Compound & Symmetry & System & Functional & Remark & Result & expt. \\
\hline
ordered Cd$_{0.5}$Zn$_{0.5}$In$_{2}$O$_{4}$ & F$\bar{4}$3m, cubic & - & SevenNet-l3i5 (machine-learned potential) & - & G$_{VRH}$ 49.79 GPa; Hill Young's modulus E$_{H}$ 133.3 GPa; elastic stiffness constant C$_{11}$ 187.0 GPa; elastic stiffness constant C$_{12}$ 112.3 GPa; elastic stiffness constant C$_{44}$ 60.37 GPa; Poisson's ratio (Voigt–Reuss–Hill average) 0.338 & - \\
InGa$_{2}$N$_{3}$ & I$\bar{4}$m2, tetragonal & - & DFT-PBEsol & - & G$_{VRH}$ 82.50 GPa; Hill Young's modulus E$_{H}$ 212.5 GPa; elastic stiffness constant C$_{11}$ 304.4 GPa; elastic stiffness constant C$_{12}$ 59.09 GPa; elastic stiffness constant C$_{13}$ 135.4 GPa & - \\
Au$_{2}$HgSiTe$_{4}$ & I$\bar{4}$2m, tetragonal & - & SevenNet-0 (machine-learned potential) & - & G$_{VRH}$ 5.46 GPa; Hill Young's modulus E$_{H}$ 15.73 GPa; elastic stiffness constant C$_{11}$ 50.52 GPa; elastic stiffness constant C$_{12}$ 41.62 GPa; elastic stiffness constant C$_{13}$ 41.12 GPa; elastic stiffness constant C$_{33}$ 49.18 GPa & - \\
MnFeCo2Ni4 & P-4m2 & - & PET-OMat-S (machine-learned potential) & - & G$_{VRH}$ 85.69 GPa; Hill Young's modulus E$_{H}$ 221.0 GPa; elastic stiffness constant C$_{11}$ 240.0 GPa; elastic stiffness constant C$_{12}$ 136.1 GPa; elastic stiffness constant C$_{13}$ 149.4 GPa; elastic stiffness constant C$_{33}$ 225.1 GPa & - \\
Zr$_{6}$C$_{5}$N & P$\bar{3}$m1, trigonal & - & SevenNet-0 (machine-learned potential) & - & G$_{VRH}$ 138.7 GPa; Hill Young's modulus E$_{H}$ 347.8 GPa; elastic stiffness constant C$_{11}$ 412.9 GPa; elastic stiffness constant C$_{12}$ 137.4 GPa; elastic stiffness constant C$_{13}$ 156.2 GPa; elastic stiffness constant C$_{33}$ 395.1 GPa & - \\
3C-GeC & - & - & PET-MAD-S 1.6+D3(BJ) (machine-learned potential) & - & G$_{VRH}$ 152.6 GPa; Hill Young's modulus E$_{H}$ 358.8 GPa; E − E(P3m1) -8.40 meV atom⁻¹; Poisson's ratio (Voigt–Reuss–Hill average) 0.175; empirically predicted hardness H$_{V}$ 23.05 GPa; v$_{L}$ (polycrystal) 8.069 km/s & - \\
NbHfSr$_2$O$_6$ & P4/mmm, no. 123 & - & SevenNet-0 (machine-learned potential) & - & G$_{VRH}$ 71.97 GPa; Hill Young's modulus E$_{H}$ 187.9 GPa; elastic stiffness constant C$_{11}$ 303.5 GPa; elastic stiffness constant C$_{12}$ 85.74 GPa; elastic stiffness constant C$_{13}$ 91.12 GPa; elastic stiffness constant C$_{33}$ 305.0 GPa & - \\
ordered AlP$_{0.4}$As$_{0.4}$Sb$_{0.2}$ & Imm2, orthorhombic & - & DFT-PBEsol & - & G$_{VRH}$ 38.70 GPa; Hill Young's modulus E$_{H}$ 98.67 GPa; Poisson's ratio (Voigt–Reuss–Hill average) 0.275; empirically predicted hardness H$_{V}$ 5.844 GPa; v$_{L}$ (polycrystal) 6.067 km/s & - \\
CoFe$_{7}$B$_{4}$ & Cmm2, orthorhombic & - & PET-OMat-S (machine-learned potential) & - & G$_{VRH}$ 125.3 GPa; Hill Young's modulus E$_{H}$ 319.2 GPa; Poisson's ratio (Voigt–Reuss–Hill average) 0.274; v$_{L}$ (polycrystal) 7.279 km/s; transverse sound velocity v$_{t}$ of the polycrystalline aggregate 4.063 km/s; Debye temperature Θ$_{D}$ from the average sound velocity 647.7 K & - \\
Gd$_{2}$Au$_{2}$GaP & P$\bar{6}$m2, hexagonal & - & SevenNet-0 (machine-learned potential) & - & G$_{VRH}$ 19.88 GPa; Hill Young's modulus E$_{H}$ 55.93 GPa; elastic stiffness constant C$_{11}$ 164.6 GPa; elastic stiffness constant C$_{12}$ 133.8 GPa; elastic stiffness constant C$_{13}$ 76.15 GPa; elastic stiffness constant C$_{33}$ 93.11 GPa & - \\
PtP$_{2}$ & C2/c, monoclinic & - & DFT-PBE & doubtful & G$_{VRH}$ 76.07 GPa; Hill Young's modulus E$_{H}$ 191.2 GPa; Poisson's ratio (Voigt–Reuss–Hill average) 0.257; v$_{L}$ (polycrystal) 5.293 km/s; transverse sound velocity v$_{t}$ of the polycrystalline aggregate 3.027 km/s; Debye temperature Θ$_{D}$ from the average sound velocity 388.4 K & - \\
γ-Ge$_{3}$N$_{4}$ & - & - & PET-MAD-S 1.6+D3(BJ) (machine-learned potential) & - & G$_{VRH}$ 173.4 GPa; Hill Young's modulus E$_{H}$ 419.6 GPa; elastic stiffness constant C$_{11}$ 390.5 GPa; elastic stiffness constant C$_{12}$ 166.6 GPa; elastic stiffness constant C$_{44}$ 232.4 GPa; Poisson's ratio (Voigt–Reuss–Hill average) 0.210 & shear modulus = 188 GPa (laser ultrasonics) \\
SrYMg$_{4}$ & P6$_{3}$mc, hexagonal & - & PET-OMat-S (machine-learned potential) & - & G$_{VRH}$ 16.66 GPa; Hill Young's modulus E$_{H}$ 42.80 GPa; elastic stiffness constant C$_{11}$ 57.02 GPa; elastic stiffness constant C$_{12}$ 23.22 GPa; elastic stiffness constant C$_{13}$ 20.49 GPa; elastic stiffness constant C$_{33}$ 55.37 GPa & - \\
Li$_{2}$LaCd & Fm$\bar{3}$m, cubic & - & MACE-MPA-0 (machine-learned potential) & - & G$_{VRH}$ 9.07 GPa; Hill Young's modulus E$_{H}$ 24.04 GPa; elastic stiffness constant C$_{11}$ 35.60 GPa; elastic stiffness constant C$_{12}$ 16.51 GPa; elastic stiffness constant C$_{44}$ 8.77 GPa; Poisson's ratio (Voigt–Reuss–Hill average) 0.325 & - \\
ordered MgSn$_{0.5}$Si$_{0.5}$O$_{3}$ & R3, rhombohedral & - & rigid-ion Morse (force field) & - & G$_{VRH}$ 74.29 GPa; Hill Young's modulus E$_{H}$ 193.5 GPa; elastic stiffness constant C$_{11}$ 328.6 GPa; elastic stiffness constant C$_{12}$ 140.4 GPa; elastic stiffness constant C$_{13}$ 76.67 GPa; elastic stiffness constant C$_{33}$ 252.6 GPa & - \\
Cs$_{2}$PbF$_{6}$ & Fm$\bar{3}$m, cubic & on the lattice of Cs2GeF6 & DFT-PBE & - & G$_{VRH}$ 5.42 GPa; Hill Young's modulus E$_{H}$ 14.84 GPa; elastic stiffness constant C$_{11}$ 25.64 GPa; elastic stiffness constant C$_{12}$ 15.68 GPa; elastic stiffness constant C$_{44}$ 5.73 GPa & - \\
ordered AgIn$_{0.5}$Ga$_{0.5}$Se$_{2}$ & I$\bar{4}$, tetragonal & - & DFT (r2SCAN) & - & G$_{VRH}$ 15.31 GPa; Hill Young's modulus E$_{H}$ 41.97 GPa; elastic stiffness constant C$_{11}$ 68.69 GPa; elastic stiffness constant C$_{12}$ 47.67 GPa; elastic stiffness constant C$_{13}$ 47.76 GPa & - \\
YInN$_{2}$ & P3m1, trigonal & - & MACE-MPA-0 (machine-learned potential) & - & G$_{VRH}$ 82.09 GPa; Hill Young's modulus E$_{H}$ 207.7 GPa; elastic stiffness constant C$_{11}$ 277.5 GPa; elastic stiffness constant C$_{12}$ 94.40 GPa; elastic stiffness constant C$_{13}$ 75.90 GPa; elastic stiffness constant C$_{33}$ 281.2 GPa & - \\
Hf$_{4}$AlC$_{3}$ & P6$_{3}$/mmc, hexagonal & - & PET-OMAD-S (machine-learned potential) & - & G$_{VRH}$ 111.2 GPa; Hill Young's modulus E$_{H}$ 270.9 GPa; elastic stiffness constant C$_{11}$ 320.9 GPa; elastic stiffness constant C$_{12}$ 91.08 GPa; elastic stiffness constant C$_{13}$ 88.09 GPa; elastic stiffness constant C$_{33}$ 266.5 GPa & - \\
MgPb4S3Se2 & Cm & - & PET-OMAD-S (machine-learned potential) & - & G$_{VRH}$ 26.30 GPa; Hill Young's modulus E$_{H}$ 66.81 GPa; Poisson's ratio (Voigt–Reuss–Hill average) 0.270; v$_{L}$ (polycrystal) 3.383 km/s; transverse sound velocity v$_{t}$ of the polycrystalline aggregate 1.898 km/s; Debye temperature Θ$_{D}$ from the average sound velocity 214.5 K & - \\
ordered Hg$_{0.5}$Zn$_{0.5}$Se & P3m1, trigonal & - & Stillinger-Weber (force field) & - & G$_{VRH}$ 23.04 GPa; Hill Young's modulus E$_{H}$ 61.19 GPa; elastic stiffness constant C$_{11}$ 99.98 GPa; elastic stiffness constant C$_{12}$ 47.06 GPa; elastic stiffness constant C$_{13}$ 38.73 GPa; elastic stiffness constant C$_{33}$ 87.16 GPa & - \\
ordered YSc$_{0.5}$In$_{0.5}$N$_{2}$ & R3m, rhombohedral & - & SevenNet-l3i5 (machine-learned potential) & - & G$_{VRH}$ 88.88 GPa; Hill Young's modulus E$_{H}$ 228.0 GPa; elastic stiffness constant C$_{11}$ 309.1 GPa; elastic stiffness constant C$_{12}$ 120.7 GPa; elastic stiffness constant C$_{13}$ 102.3 GPa; elastic stiffness constant C$_{33}$ 305.6 GPa & - \\
LuTaSe$_{4}$ & P$\bar{4}$m2, tetragonal & - & SevenNet-0 (machine-learned potential) & - & G$_{VRH}$ 18.15 GPa; Hill Young's modulus E$_{H}$ 50.47 GPa; elastic stiffness constant C$_{11}$ 117.5 GPa; elastic stiffness constant C$_{12}$ 83.95 GPa; elastic stiffness constant C$_{13}$ 45.55 GPa; elastic stiffness constant C$_{33}$ 112.7 GPa & - \\
CoAg2Cu2 & R3m & - & MACE-MPA-0 (machine-learned potential) & - & G$_{VRH}$ 40.84 GPa; Hill Young's modulus E$_{H}$ 109.7 GPa; elastic stiffness constant C$_{11}$ 198.8 GPa; elastic stiffness constant C$_{12}$ 100.0 GPa; elastic stiffness constant C$_{13}$ 67.87 GPa; elastic stiffness constant C$_{33}$ 187.6 GPa & - \\
Co$_{4}$NiSi$_{10}$ & R$\bar{3}$m, rhombohedral & - & PET-OMat-S (machine-learned potential) & - & G$_{VRH}$ 65.79 GPa; Hill Young's modulus E$_{H}$ 174.6 GPa; elastic stiffness constant C$_{11}$ 263.8 GPa; elastic stiffness constant C$_{12}$ 124.2 GPa; elastic stiffness constant C$_{13}$ 117.1 GPa; elastic stiffness constant C$_{33}$ 266.0 GPa & - \\
WO$_{3}$ & P4/nmm, tetragonal & - & DFT-PBE & - & G$_{VRH}$ 95.56 GPa; Hill Young's modulus E$_{H}$ 240.5 GPa; E − E(P6/mmm) -33.43 meV atom⁻¹; Poisson's ratio (Voigt–Reuss–Hill average) 0.258; v$_{L}$ (polycrystal) 6.587 km/s & - \\
ordered CdS$_{0.25}$Se$_{0.5}$Te$_{0.25}$ & P3m1, trigonal & - & PET-OMat-S (machine-learned potential) & - & G$_{VRH}$ 15.78 GPa; Hill Young's modulus E$_{H}$ 42.19 GPa; elastic stiffness constant C$_{11}$ 64.90 GPa; elastic stiffness constant C$_{12}$ 35.10 GPa; elastic stiffness constant C$_{13}$ 28.39 GPa; elastic stiffness constant C$_{33}$ 75.13 GPa & - \\
ordered InSb$_{0.75}$P$_{0.25}$ & P$\bar{4}$3m, cubic & - & MACE-MPA-0 (machine-learned potential) & - & G$_{VRH}$ 17.89 GPa; Hill Young's modulus E$_{H}$ 47.28 GPa; elastic stiffness constant C$_{11}$ 57.99 GPa; elastic stiffness constant C$_{12}$ 37.27 GPa; elastic stiffness constant C$_{44}$ 25.79 GPa; Poisson's ratio (Voigt–Reuss–Hill average) 0.322 & - \\
ordered Sn$_{0.25}$Si$_{0.75}$C & P3m1, trigonal & - & PET-OMat-S (machine-learned potential) & - & G$_{VRH}$ 141.0 GPa; Hill Young's modulus E$_{H}$ 333.3 GPa; elastic stiffness constant C$_{11}$ 366.3 GPa; elastic stiffness constant C$_{12}$ 82.39 GPa; elastic stiffness constant C$_{13}$ 58.29 GPa; elastic stiffness constant C$_{33}$ 443.2 GPa & - \\
ZnO & F$\bar{4}$3m, cubic & - & PBE+D3(BJ) & - & G$_{VRH}$ 37.05 GPa; Hill Young's modulus E$_{H}$ 101.9 GPa; elastic stiffness constant C$_{11}$ 159.5 GPa; elastic stiffness constant C$_{12}$ 123.6 GPa; elastic stiffness constant C$_{44}$ 59.95 GPa & ZnO (wurtzite, P63mc): shear modulus = 44 GPa (ceramic), Young's modulus = 124 GPa \\
ordered Cs$_{0.5}$Rb$_{0.5}$Cl$_{0.5}$I$_{0.5}$ & P4mm, tetragonal & - & optB88-vdW & - & G$_{VRH}$ 5.06 GPa; Hill Young's modulus E$_{H}$ 13.23 GPa; elastic stiffness constant C$_{11}$ 22.21 GPa; elastic stiffness constant C$_{12}$ 15.43 GPa; elastic stiffness constant C$_{13}$ 4.01 GPa & - \\
wurtzite GaN & P6$_{3}$mc, hexagonal & on the lattice of AlN & DFT-PBE & - & G$_{VRH}$ 103.9 GPa; Hill Young's modulus E$_{H}$ 274.8 GPa; elastic stiffness constant C$_{11}$ 409.2 GPa; elastic stiffness constant C$_{12}$ 202.8 GPa; elastic stiffness constant C$_{13}$ 163.3 GPa & unstrained GaN (P63mc): shear modulus = 123 GPa (isotropic average of measured elastic constants), Young's modulus = 323 GPa (single crystal, 298 K), C11 = 390 GPa (single crystal, 300 K), C13 = 106 GPa (single crystal, 300 K); unstrained GaN (wurtzite, P63mc): C12 = 145 GPa (single crystal, bulk) \\